Computed values

Task: estimate the r²SCAN result for CdInPSe (space group R3m).
Answer: aa component of the lattice thermal conductivity tensor at 300 K (BTE with r2SCAN force constants) 10.99 W/mK, lattice contribution to the thermal conductivity along b at 300 K (Boltzmann transport, r2SCAN meta-GGA) 10.99 W/mK, κ_L along c at 300 K (r2SCAN-BTE) 9.68 W/mK, r2SCAN BTE mean free path Λ_50 at 50% thermal conductivity accumulation at 300 K 160.1 nm, isotope-pure κ_ph at T = 300 K, averaged over directions (BTE, r2SCAN) 10.73 W/mK and relative weight of four-phonon processes in the scattering of heat-conducting phonons at 300 K (r2SCAN Boltzmann transport) 20.0 %

Q: What does r²SCAN+rVV10 give for MoTeS (space group P-3m1)?
A: The aa component of the lattice thermal conductivity tensor at 300 K (BTE with r2SCAN force constants) is 38.10 W/mK, the lattice contribution to the thermal conductivity along b at 300 K (Boltzmann transport, r2SCAN meta-GGA) is 38.10 W/mK, the κ_L along c at 300 K (r2SCAN-BTE) is 0.89 W/mK, the r2SCAN BTE mean free path Λ_50 at 50% thermal conductivity accumulation at 300 K is 96.7 nm, the isotope-pure κ_ph at T = 300 K, averaged over directions (BTE, r2SCAN) is 28.34 W/mK and the relative weight of four-phonon processes in the scattering of heat-conducting phonons at 300 K (r2SCAN Boltzmann transport) is 2.6 %.

Q: What does r²SCAN+rVV10 give for Ac3InS6 (space group Cmc21)?
A: The aa component of the lattice thermal conductivity tensor at 300 K (BTE with r2SCAN force constants) is 3.17 W/mK, the lattice contribution to the thermal conductivity along b at 300 K (Boltzmann transport, r2SCAN meta-GGA) is 2.85 W/mK, the κ_L along c at 300 K (r2SCAN-BTE) is 4.19 W/mK, the r2SCAN BTE mean free path Λ_50 at 50% thermal conductivity accumulation at 300 K is 95.5 nm, the isotope-pure κ_ph at T = 300 K, averaged over directions (BTE, r2SCAN) is 3.41 W/mK and the relative weight of four-phonon processes in the scattering of heat-conducting phonons at 300 K (r2SCAN Boltzmann transport) is 5.4 %.

Q: What does r²SCAN+rVV10 give for BiScS3 (space group R3c)?
A: The aa component of the lattice thermal conductivity tensor at 300 K (BTE with r2SCAN force constants) is 2.40 W/mK, the lattice contribution to the thermal conductivity along b at 300 K (Boltzmann transport, r2SCAN meta-GGA) is 2.40 W/mK, the κ_L along c at 300 K (r2SCAN-BTE) is 2.99 W/mK, the r2SCAN BTE mean free path Λ_50 at 50% thermal conductivity accumulation at 300 K is 60.9 nm, the isotope-pure κ_ph at T = 300 K, averaged over directions (BTE, r2SCAN) is 2.60 W/mK and the relative weight of four-phonon processes in the scattering of heat-conducting phonons at 300 K (r2SCAN Boltzmann transport) is 8.8 %.

Q: What does r²SCAN give for Sc3AlO6 (space group Cmc21)?
A: The aa component of the lattice thermal conductivity tensor at 300 K (BTE with r2SCAN force constants) is 4.64 W/mK, the lattice contribution to the thermal conductivity along b at 300 K (Boltzmann transport, r2SCAN meta-GGA) is 3.24 W/mK, the κ_L along c at 300 K (r2SCAN-BTE) is 5.76 W/mK, the r2SCAN BTE mean free path Λ_50 at 50% thermal conductivity accumulation at 300 K is 17.5 nm, the isotope-pure κ_ph at T = 300 K, averaged over directions (BTE, r2SCAN) is 4.55 W/mK and the relative weight of four-phonon processes in the scattering of heat-conducting phonons at 300 K (r2SCAN Boltzmann transport) is 7.4 %.

Task: estimate the r²SCAN result for SrCaSn (space group Pnma).
Answer: aa component of the lattice thermal conductivity tensor at 300 K (BTE with r2SCAN force constants) 1.87 W/mK, lattice contribution to the thermal conductivity along b at 300 K (Boltzmann transport, r2SCAN meta-GGA) 2.22 W/mK, κ_L along c at 300 K (r2SCAN-BTE) 1.97 W/mK, r2SCAN BTE mean free path Λ_50 at 50% thermal conductivity accumulation at 300 K 25.6 nm, isotope-pure κ_ph at T = 300 K, averaged over directions (BTE, r2SCAN) 2.05 W/mK and relative weight of four-phonon processes in the scattering of heat-conducting phonons at 300 K (r2SCAN Boltzmann transport) 12.0 %

Task: estimate the r²SCAN+D4 result for SiSeS (space group P21/c).
Answer: aa component of the lattice thermal conductivity tensor at 300 K (BTE with r2SCAN force constants) 1.17 W/mK, lattice contribution to the thermal conductivity along b at 300 K (Boltzmann transport, r2SCAN meta-GGA) 2.96 W/mK, κ_L along c at 300 K (r2SCAN-BTE) 5.98 W/mK, relative weight of four-phonon processes in the scattering of heat-conducting phonons at 300 K (r2SCAN Boltzmann transport) 14.6 %, r2SCAN BTE mean free path Λ_50 at 50% thermal conductivity accumulation at 300 K 21.2 nm and isotope-pure κ_ph at T = 300 K, averaged over directions (BTE, r2SCAN) 3.32 W/mK

Q: What does r²SCAN give for HfO2 (space group Pca21)?
A: The aa component of the lattice thermal conductivity tensor at 300 K (BTE with r2SCAN force constants) is 10.26 W/mK, the lattice contribution to the thermal conductivity along b at 300 K (Boltzmann transport, r2SCAN meta-GGA) is 10.44 W/mK, the κ_L along c at 300 K (r2SCAN-BTE) is 12.35 W/mK, the r2SCAN BTE mean free path Λ_50 at 50% thermal conductivity accumulation at 300 K is 44.6 nm, the isotope-pure κ_ph at T = 300 K, averaged over directions (BTE, r2SCAN) is 11.06 W/mK and the relative weight of four-phonon processes in the scattering of heat-conducting phonons at 300 K (r2SCAN Boltzmann transport) is 2.8 %.
Experiment gives HfO2 (phase not stated) a thermal conductivity of 1.7 W/(m K) (298 K, typical insulator ceramic, specific gravity 9.0) and a thermal conductivity of 1.67 W/(m K) (311 K).

Q: What does r²SCAN+rVV10 give for Ga2GeTe (space group I-42d)?
A: The aa component of the lattice thermal conductivity tensor at 300 K (BTE with r2SCAN force constants) is 11.06 W/mK, the lattice contribution to the thermal conductivity along b at 300 K (Boltzmann transport, r2SCAN meta-GGA) is 11.06 W/mK, the κ_L along c at 300 K (r2SCAN-BTE) is 9.56 W/mK, the r2SCAN BTE mean free path Λ_50 at 50% thermal conductivity accumulation at 300 K is 91.1 nm, the isotope-pure κ_ph at T = 300 K, averaged over directions (BTE, r2SCAN) is 10.89 W/mK and the relative weight of four-phonon processes in the scattering of heat-conducting phonons at 300 K (r2SCAN Boltzmann transport) is 10.9 %.

Task: estimate the r²SCAN result for Ti2SnO6 (space group P-31m).
Answer: aa component of the lattice thermal conductivity tensor at 300 K (BTE with r2SCAN force constants) 8.40 W/mK, lattice contribution to the thermal conductivity along b at 300 K (Boltzmann transport, r2SCAN meta-GGA) 8.40 W/mK, κ_L along c at 300 K (r2SCAN-BTE) 7.92 W/mK, r2SCAN BTE mean free path Λ_50 at 50% thermal conductivity accumulation at 300 K 81.1 nm, isotope-pure κ_ph at T = 300 K, averaged over directions (BTE, r2SCAN) 8.30 W/mK and relative weight of four-phonon processes in the scattering of heat-conducting phonons at 300 K (r2SCAN Boltzmann transport) 12.1 %

Q: What does r²SCAN give for RbLaSe4 (space group P4/nbm)?
A: The aa component of the lattice thermal conductivity tensor at 300 K (BTE with r2SCAN force constants) is 1.67 W/mK, the lattice contribution to the thermal conductivity along b at 300 K (Boltzmann transport, r2SCAN meta-GGA) is 1.67 W/mK, the κ_L along c at 300 K (r2SCAN-BTE) is 0.66 W/mK, the r2SCAN BTE mean free path Λ_50 at 50% thermal conductivity accumulation at 300 K is 15.7 nm, the isotope-pure κ_ph at T = 300 K, averaged over directions (BTE, r2SCAN) is 1.34 W/mK and the relative weight of four-phonon processes in the scattering of heat-conducting phonons at 300 K (r2SCAN Boltzmann transport) is 9.5 %.

Q: What does r²SCAN+rVV10 give for Gd3AlO (space group Pm-3m) (remark: without scattering by electrons or spins; metallic, and in good metals electrons carry most of the heat; the lattice part leaves out scattering by electrons, so may be too high)?
A: The aa component of the lattice thermal conductivity tensor at 300 K (BTE with r2SCAN force constants) is 7.97 W/mK, the lattice contribution to the thermal conductivity along b at 300 K (Boltzmann transport, r2SCAN meta-GGA) is 7.97 W/mK, the κ_L along c at 300 K (r2SCAN-BTE) is 7.97 W/mK, the isotope-pure κ_ph at T = 300 K, averaged over directions (BTE, r2SCAN) is 8.17 W/mK and the highest principal lattice thermal conductivity (LTC) at 300 K from an r2SCAN phonon BTE calculation is 7.97 W/mK.

Task: estimate the r²SCAN+rVV10 result for MgGa2PbAs4 (space group I-42m).
Answer: aa component of the lattice thermal conductivity tensor at 300 K (BTE with r2SCAN force constants) 10.67 W/mK, lattice contribution to the thermal conductivity along b at 300 K (Boltzmann transport, r2SCAN meta-GGA) 10.67 W/mK, κ_L along c at 300 K (r2SCAN-BTE) 9.25 W/mK, r2SCAN BTE mean free path Λ_50 at 50% thermal conductivity accumulation at 300 K 158.1 nm, isotope-pure κ_ph at T = 300 K, averaged over directions (BTE, r2SCAN) 10.27 W/mK and relative weight of four-phonon processes in the scattering of heat-conducting phonons at 300 K (r2SCAN Boltzmann transport) 10.3 %

Task: estimate the r²SCAN result for Y6NiSi2S14 (space group P3) (remark: without scattering by spins).
Answer: aa component of the lattice thermal conductivity tensor at 300 K (BTE with r2SCAN force constants) 1.70 W/mK, lattice contribution to the thermal conductivity along b at 300 K (Boltzmann transport, r2SCAN meta-GGA) 1.70 W/mK, κ_L along c at 300 K (r2SCAN-BTE) 1.89 W/mK, isotope-pure κ_ph at T = 300 K, averaged over directions (BTE, r2SCAN) 1.78 W/mK and highest principal lattice thermal conductivity (LTC) at 300 K from an r2SCAN phonon BTE calculation 1.89 W/mK

Task: estimate the r²SCAN result for rock-salt CaS (space group Fm-3m).
Answer: aa component of the lattice thermal conductivity tensor at 300 K (BTE with r2SCAN force constants) 27.07 W/mK, lattice contribution to the thermal conductivity along b at 300 K (Boltzmann transport, r2SCAN meta-GGA) 27.07 W/mK, κ_L along c at 300 K (r2SCAN-BTE) 27.07 W/mK, r2SCAN BTE mean free path Λ_50 at 50% thermal conductivity accumulation at 300 K 41.5 nm, isotope-pure κ_ph at T = 300 K, averaged over directions (BTE, r2SCAN) 29.28 W/mK and relative weight of four-phonon processes in the scattering of heat-conducting phonons at 300 K (r2SCAN Boltzmann transport) 17.3 %

Q: What does r²SCAN+rVV10 give for CuGeAsSe (space group R3m) (remark: without scattering by electrons; metallic, and in good metals electrons carry most of the heat; the lattice part leaves out scattering by electrons, so may be too high)?
A: The aa component of the lattice thermal conductivity tensor at 300 K (BTE with r2SCAN force constants) is 16.07 W/mK, the lattice contribution to the thermal conductivity along b at 300 K (Boltzmann transport, r2SCAN meta-GGA) is 16.07 W/mK, the κ_L along c at 300 K (r2SCAN-BTE) is 12.75 W/mK, the isotope-pure κ_ph at T = 300 K, averaged over directions (BTE, r2SCAN) is 15.35 W/mK and the highest principal lattice thermal conductivity (LTC) at 300 K from an r2SCAN phonon BTE calculation is 16.07 W/mK.

Q: What does r²SCAN+rVV10 give for Zn2BeO3 (space group Imm2)?
A: The aa component of the lattice thermal conductivity tensor at 300 K (BTE with r2SCAN force constants) is 26.91 W/mK, the lattice contribution to the thermal conductivity along b at 300 K (Boltzmann transport, r2SCAN meta-GGA) is 23.18 W/mK, the κ_L along c at 300 K (r2SCAN-BTE) is 22.34 W/mK, the r2SCAN BTE mean free path Λ_50 at 50% thermal conductivity accumulation at 300 K is 77.6 nm, the isotope-pure κ_ph at T = 300 K, averaged over directions (BTE, r2SCAN) is 26.54 W/mK and the relative weight of four-phonon processes in the scattering of heat-conducting phonons at 300 K (r2SCAN Boltzmann transport) is 5.9 %.

Task: estimate the r²SCAN result for Ce3VO6 (space group R-3) (remark: without scattering by electrons or spins).
Answer: aa component of the lattice thermal conductivity tensor at 300 K (BTE with r2SCAN force constants) 5.66 W/mK, lattice contribution to the thermal conductivity along b at 300 K (Boltzmann transport, r2SCAN meta-GGA) 5.66 W/mK, κ_L along c at 300 K (r2SCAN-BTE) 4.20 W/mK, isotope-pure κ_ph at T = 300 K, averaged over directions (BTE, r2SCAN) 5.18 W/mK and highest principal lattice thermal conductivity (LTC) at 300 K from an r2SCAN phonon BTE calculation 5.66 W/mK

Q: What does r²SCAN+rVV10 give for CuHg2GaSe4 (space group I-42m) (remark: without scattering by electrons)?
A: The aa component of the lattice thermal conductivity tensor at 300 K (BTE with r2SCAN force constants) is 1.14 W/mK, the lattice contribution to the thermal conductivity along b at 300 K (Boltzmann transport, r2SCAN meta-GGA) is 1.14 W/mK, the κ_L along c at 300 K (r2SCAN-BTE) is 0.61 W/mK, the isotope-pure κ_ph at T = 300 K, averaged over directions (BTE, r2SCAN) is 0.97 W/mK and the highest principal lattice thermal conductivity (LTC) at 300 K from an r2SCAN phonon BTE calculation is 1.14 W/mK.

Q: What does r²SCAN+rVV10 give for Ag3Cu3P2S8 (space group P1)?
A: The aa component of the lattice thermal conductivity tensor at 300 K (BTE with r2SCAN force constants) is 0.57 W/mK, the lattice contribution to the thermal conductivity along b at 300 K (Boltzmann transport, r2SCAN meta-GGA) is 0.51 W/mK, the κ_L along c at 300 K (r2SCAN-BTE) is 0.61 W/mK, the r2SCAN BTE mean free path Λ_50 at 50% thermal conductivity accumulation at 300 K is 19.7 nm, the isotope-pure κ_ph at T = 300 K, averaged over directions (BTE, r2SCAN) is 0.56 W/mK and the relative weight of four-phonon processes in the scattering of heat-conducting phonons at 300 K (r2SCAN Boltzmann transport) is 22.3 %.

Q: What does r²SCAN give for LaBiO4 (space group C2/c)?
A: The aa component of the lattice thermal conductivity tensor at 300 K (BTE with r2SCAN force constants) is 5.42 W/mK, the lattice contribution to the thermal conductivity along b at 300 K (Boltzmann transport, r2SCAN meta-GGA) is 3.72 W/mK, the κ_L along c at 300 K (r2SCAN-BTE) is 4.80 W/mK, the r2SCAN BTE mean free path Λ_50 at 50% thermal conductivity accumulation at 300 K is 28.8 nm, the isotope-pure κ_ph at T = 300 K, averaged over directions (BTE, r2SCAN) is 4.38 W/mK and the relative weight of four-phonon processes in the scattering of heat-conducting phonons at 300 K (r2SCAN Boltzmann transport) is 5.0 %.

Task: estimate the r²SCAN+rVV10 result for rutile GeO2.
Answer: aa component of the lattice thermal conductivity tensor at 300 K (BTE with r2SCAN force constants) 41.86 W/mK, lattice contribution to the thermal conductivity along b at 300 K (Boltzmann transport, r2SCAN meta-GGA) 41.86 W/mK, κ_L along c at 300 K (r2SCAN-BTE) 65.06 W/mK, r2SCAN BTE mean free path Λ_50 at 50% thermal conductivity accumulation at 300 K 64.6 nm, isotope-pure κ_ph at T = 300 K, averaged over directions (BTE, r2SCAN) 52.49 W/mK and relative weight of four-phonon processes in the scattering of heat-conducting phonons at 300 K (r2SCAN Boltzmann transport) 2.0 %
In the lab, GeO2 (P42/mnm) shows a thermal conductivity of 52.9 W/(m K) (film, 1100 nm, along c, 300 K, time-domain thermoreflectance).

Task: estimate the r²SCAN result for Ba2ZnGe2O7 (space group P-421m).
Answer: aa component of the lattice thermal conductivity tensor at 300 K (BTE with r2SCAN force constants) 2.46 W/mK, lattice contribution to the thermal conductivity along b at 300 K (Boltzmann transport, r2SCAN meta-GGA) 2.46 W/mK, κ_L along c at 300 K (r2SCAN-BTE) 1.99 W/mK, r2SCAN BTE mean free path Λ_50 at 50% thermal conductivity accumulation at 300 K 42.2 nm, isotope-pure κ_ph at T = 300 K, averaged over directions (BTE, r2SCAN) 2.33 W/mK and relative weight of four-phonon processes in the scattering of heat-conducting phonons at 300 K (r2SCAN Boltzmann transport) 10.4 %

Task: estimate the r²SCAN result for SrAl4O7 (space group C2/c).
Answer: aa component of the lattice thermal conductivity tensor at 300 K (BTE with r2SCAN force constants) 7.23 W/mK, lattice contribution to the thermal conductivity along b at 300 K (Boltzmann transport, r2SCAN meta-GGA) 7.04 W/mK, κ_L along c at 300 K (r2SCAN-BTE) 10.85 W/mK, r2SCAN BTE mean free path Λ_50 at 50% thermal conductivity accumulation at 300 K 52.7 nm, isotope-pure κ_ph at T = 300 K, averaged over directions (BTE, r2SCAN) 8.44 W/mK and relative weight of four-phonon processes in the scattering of heat-conducting phonons at 300 K (r2SCAN Boltzmann transport) 5.0 %

Q: What does r²SCAN give for corundum (Al2O3)?
A: The aa component of the lattice thermal conductivity tensor at 300 K (BTE with r2SCAN force constants) is 34.70 W/mK, the lattice contribution to the thermal conductivity along b at 300 K (Boltzmann transport, r2SCAN meta-GGA) is 34.70 W/mK, the κ_L along c at 300 K (r2SCAN-BTE) is 38.24 W/mK, the r2SCAN BTE mean free path Λ_50 at 50% thermal conductivity accumulation at 300 K is 49.8 nm, the isotope-pure κ_ph at T = 300 K, averaged over directions (BTE, r2SCAN) is 35.94 W/mK and the relative weight of four-phonon processes in the scattering of heat-conducting phonons at 300 K (r2SCAN Boltzmann transport) is 3.1 %.
As measured, Al2O3 (R-3c) has a thermal conductivity of 0.3 W/(cm K), or 30 W/(m K) (corundum, in the basal plane, 298 K) and a thermal conductivity of 35.1 W/(m K) (sapphire, single crystal, along c, 300 K).

Q: What does r²SCAN+rVV10 give for BaCdAsF (space group P4/nmm)?
A: The aa component of the lattice thermal conductivity tensor at 300 K (BTE with r2SCAN force constants) is 4.10 W/mK, the lattice contribution to the thermal conductivity along b at 300 K (Boltzmann transport, r2SCAN meta-GGA) is 4.10 W/mK, the κ_L along c at 300 K (r2SCAN-BTE) is 2.56 W/mK, the r2SCAN BTE mean free path Λ_50 at 50% thermal conductivity accumulation at 300 K is 34.8 nm, the isotope-pure κ_ph at T = 300 K, averaged over directions (BTE, r2SCAN) is 3.60 W/mK and the relative weight of four-phonon processes in the scattering of heat-conducting phonons at 300 K (r2SCAN Boltzmann transport) is 7.1 %.

Q: What does r²SCAN+rVV10 give for Cu3VTe2S2 (space group Cmm2)?
A: The aa component of the lattice thermal conductivity tensor at 300 K (BTE with r2SCAN force constants) is 9.14 W/mK, the lattice contribution to the thermal conductivity along b at 300 K (Boltzmann transport, r2SCAN meta-GGA) is 8.82 W/mK, the κ_L along c at 300 K (r2SCAN-BTE) is 7.97 W/mK, the r2SCAN BTE mean free path Λ_50 at 50% thermal conductivity accumulation at 300 K is 119.4 nm, the isotope-pure κ_ph at T = 300 K, averaged over directions (BTE, r2SCAN) is 8.89 W/mK and the relative weight of four-phonon processes in the scattering of heat-conducting phonons at 300 K (r2SCAN Boltzmann transport) is 13.6 %.

Q: What does r²SCAN give for Cu2ZnGeTe2S2 (space group C2)?
A: The aa component of the lattice thermal conductivity tensor at 300 K (BTE with r2SCAN force constants) is 6.36 W/mK, the lattice contribution to the thermal conductivity along b at 300 K (Boltzmann transport, r2SCAN meta-GGA) is 6.43 W/mK, the κ_L along c at 300 K (r2SCAN-BTE) is 6.45 W/mK, the r2SCAN BTE mean free path Λ_50 at 50% thermal conductivity accumulation at 300 K is 113.3 nm, the isotope-pure κ_ph at T = 300 K, averaged over directions (BTE, r2SCAN) is 6.48 W/mK and the relative weight of four-phonon processes in the scattering of heat-conducting phonons at 300 K (r2SCAN Boltzmann transport) is 12.4 %.

Task: estimate the r²SCAN result for ilmenite NaSbO3 (space group R-3).
Answer: aa component of the lattice thermal conductivity tensor at 300 K (BTE with r2SCAN force constants) 11.99 W/mK, lattice contribution to the thermal conductivity along b at 300 K (Boltzmann transport, r2SCAN meta-GGA) 11.99 W/mK, κ_L along c at 300 K (r2SCAN-BTE) 3.14 W/mK, r2SCAN BTE mean free path Λ_50 at 50% thermal conductivity accumulation at 300 K 40.6 nm, isotope-pure κ_ph at T = 300 K, averaged over directions (BTE, r2SCAN) 9.07 W/mK and relative weight of four-phonon processes in the scattering of heat-conducting phonons at 300 K (r2SCAN Boltzmann transport) 7.2 %

Task: estimate the r²SCAN result for Tb2CTe (space group P63/mmc) (remark: without scattering by electrons; metallic, and in good metals electrons carry most of the heat; the lattice part leaves out scattering by electrons, so may be too high).
Answer: aa component of the lattice thermal conductivity tensor at 300 K (BTE with r2SCAN force constants) 5.70 W/mK, lattice contribution to the thermal conductivity along b at 300 K (Boltzmann transport, r2SCAN meta-GGA) 5.70 W/mK, κ_L along c at 300 K (r2SCAN-BTE) 5.42 W/mK, isotope-pure κ_ph at T = 300 K, averaged over directions (BTE, r2SCAN) 5.74 W/mK and highest principal lattice thermal conductivity (LTC) at 300 K from an r2SCAN phonon BTE calculation 5.70 W/mK

Q: What does r²SCAN give for Sn5Se7 (space group C2/m) (remark: without scattering by electrons)?
A: The aa component of the lattice thermal conductivity tensor at 300 K (BTE with r2SCAN force constants) is 0.49 W/mK, the lattice contribution to the thermal conductivity along b at 300 K (Boltzmann transport, r2SCAN meta-GGA) is 1.72 W/mK, the κ_L along c at 300 K (r2SCAN-BTE) is 0.36 W/mK, the isotope-pure κ_ph at T = 300 K, averaged over directions (BTE, r2SCAN) is 0.86 W/mK and the highest principal lattice thermal conductivity (LTC) at 300 K from an r2SCAN phonon BTE calculation is 1.72 W/mK.

Task: estimate the r²SCAN result for MgRh2S4 (space group Fd-3m).
Answer: aa component of the lattice thermal conductivity tensor at 300 K (BTE with r2SCAN force constants) 24.26 W/mK, lattice contribution to the thermal conductivity along b at 300 K (Boltzmann transport, r2SCAN meta-GGA) 24.26 W/mK, κ_L along c at 300 K (r2SCAN-BTE) 24.26 W/mK, r2SCAN BTE mean free path Λ_50 at 50% thermal conductivity accumulation at 300 K 171.5 nm, isotope-pure κ_ph at T = 300 K, averaged over directions (BTE, r2SCAN) 24.52 W/mK and relative weight of four-phonon processes in the scattering of heat-conducting phonons at 300 K (r2SCAN Boltzmann transport) 3.0 %